Simulation summary

Calculations on CuMn2InSe4 (space group I-42m, no. 121) with r2SCAN yield a largest spin moment on one atom of 4.232 μB.
Calculations on a neutral O interstitial in MgMnAu14 (space group P4/mmm, no. 123) (supercell of 32 atoms) with r2SCAN+rVV10 (remark: doubtful: the result may have an error that comes from the set-up or the analysis) yield a largest spin moment on one atom of 4.372 μB.
With rVV10, we obtain for NpAl3 (space group Pm-3m, no. 221) a largest spin moment on one atom of 3.517 μB. In the lab, it shows an ordered moment of 1.3 μB (polycrystal, for Np, neutron diffraction and 237Np Mössbauer spectroscopy).
With r2SCAN, we obtain for BaRhBiO6 (space group P312) a largest spin moment on one atom of 1.074 μB.